DFT results

Crystal & Symmetry & Case & measured & Theory & Remark & Result \\
\hline
orthorhombic RuIrCu2Al5 & Pmm2 & - & - & DFT (PBEsol) & - & mean atomic volume 16.1 Å³/atom \\
rhombohedral Ge5SiN8 & R-3m & ε_biax = +1% in the (10-10) plane & - & MACE-MPA-0 (machine-learned potential) & - & elastic strain energy 2.943 meV/atom; mean in-plane normal stress in the tension-positive convention 4.667 GPa \\
Fe5Co3 & Im-3m & -1.5% biaxial strain in the (111) plane & - & EAM (force field) & - & elastic strain energy 6.563 meV/atom; mean in-plane normal stress in the tension-positive convention -6.262 GPa \\
orthorhombic Cd5Hg2SeTe6 & Imm2 & - & - & r2SCAN+D4 & doubtful: it includes the strain energy of another functional's geometry & heat of formation -0.46 eV atom⁻¹ \\
In2AuGaP4 & Pmm2 & +2.4% biaxial strain in the (100) plane, other dimensions held & - & DFT (PBEsol) & - & density of states within about 0.2 eV of the Fermi energy 0.394 states/eV per atom; elastic strain energy 13.62 meV/atom; mean in-plane normal stress in the tension-positive convention 3.824 GPa \\
monoclinic CoCu2Ni & Cm & with the lattice vectors of CoPt2Ni & - & LDA (VWN) & - & theoretical energy gap 0.00 eV \\
SiSn & P63mc & - & - & DFT (PBEsol) & - & mean atomic volume 26.9 Å³/atom \\
orthorhombic Ta2WGe6 & C222 & under uniaxial strain of -4.5% in the [100] direction, other dimensions fixed & - & DFT-LDA & - & density of states within about 0.2 eV of the Fermi energy 0.315 states/eV per atom \\
hexagonal MoGe2C3 & P6_3mc & - & - & PET-OMat-S (machine-learned potential) & - & mean atomic volume 12.5 Å³/atom \\
monoclinic Ta2W2MoC5 & C2 & external pressure of 8 GPa & - & DFT (PBEsol) & - & lattice parameter a 6.354 angstrom; cell length b 5.064 angstrom; c-axis lattice parameter 6.497 angstrom; density 14.07 g cm⁻³; mean distance to the closest neighbouring atom 2.173 angstrom \\
monoclinic Bi2Sb2Se3Te3 & Cm & - & - & PET-OMat-S+D3(BJ) (machine-learned potential) & - & lowest optical phonon frequency at Γ (imaginary shown as negative) 26.24 cm-1 \\
monoclinic NbW2GeSi5 & Cm & - & - & PET-OMat-S (machine-learned potential) & - & arithmetic mean of the Voigt and Reuss shear moduli 143.2 GPa; Young's modulus (Voigt–Reuss–Hill average) 343.7 GPa; Voigt-Reuss-Hill Poisson ratio ν_VRH 0.200; polycrystalline P-wave velocity 6.633 km/s; aggregate shear-wave velocity VS 4.064 km/s; Debye temperature ΘD from the average sound velocity 549.9 K \\
monoclinic Ge4SSeTe2 & Pm & - & - & PET-MAD-S 1.6 (machine-learned potential) & - & arithmetic mean of the Voigt and Reuss shear moduli 17.74 GPa; Young's modulus (Voigt–Reuss–Hill average) 43.53 GPa; Voigt-Reuss-Hill Poisson ratio ν_VRH 0.227; polycrystalline P-wave velocity 3.086 km/s; aggregate shear-wave velocity VS 1.834 km/s; Debye temperature ΘD from the average sound velocity 204.5 K \\
hexagonal InGaS2 & P-6m2 & - & - & PBE+D4 & - & heat of formation -0.67 eV atom⁻¹ \\
V3Sb2 & R-3m & - & a = 5.544, c = 20.353 Å (295 K, powder XRD), density = 7.27 g/cm³ (Fe3Sn2 type, X-ray density, X-ray diffraction) & r2SCAN meta-GGA & - & lattice parameter a 5.491 angstrom; c-axis lattice parameter 20.45 angstrom; density 7.394 g cm⁻³; mean distance to the closest neighbouring atom 2.654 angstrom \\
V2SbO5 & I41/amd & - & - & r2SCAN meta-GGA & - & max. atomic spin moment ms 1.950 μ_B \\
tetragonal Sr2MnReBi4 & I-4m2 & - & - & DFT-LDA & - & mean atomic volume 26.6 Å³/atom \\
Li2AgSn & F-43m & - & volume = 17.58 Å³/atom (diffraction) & DFT (PBEsol) & - & mean atomic volume 17.0 Å³/atom \\
monoclinic YSc3In2N6 & Cm & under uniaxial strain of -2.25% in the [100] direction, other dimensions fixed & - & DFT (PBE) & doubtful & directional harmonic mean hole mass ⟨1/mh*⟩⁻¹ 0.591 m0 \\
rhombohedral NbW & R-3m & - & - & DFT (PBEsol) & - & density of states within about 0.2 eV of the Fermi energy 1.163 states/eV per atom; average band velocity magnitude at EF 4.931 10⁵ m/s \\
B2 AuMg & Pm-3m & +1.2% uniaxial strain along [001] & - & EAM (force field) & without LO-TO splitting & highest phonon wavenumber at q = 0 (without LO–TO splitting) 260 cm-1 \\
sphalerite (zinc(II) sulfide) & - & - & band gap = 3.54 eV (zincblende, 300 K, direct) & GW (G0W0 from PBE) & - & theoretical energy gap 3.26 eV \\
hexagonal ScFeGe & P-62m & ε_biax = -1% in the (10-10) plane & - & PET-OMat-S (machine-learned potential) & - & elastic strain energy 1.797 meV/atom; mean in-plane normal stress in the tension-positive convention -1.764 GPa \\
CaCu5-type LaCo5 & - & under uniaxial strain of -1.5% in the [1-100] direction, other dimensions fixed & unstrained LaCo5 (P6/mmm): saturation moment per atom = 1.22 μB & DFT (PBEsol) & - & magnetic moment 1.11 μB per atom \\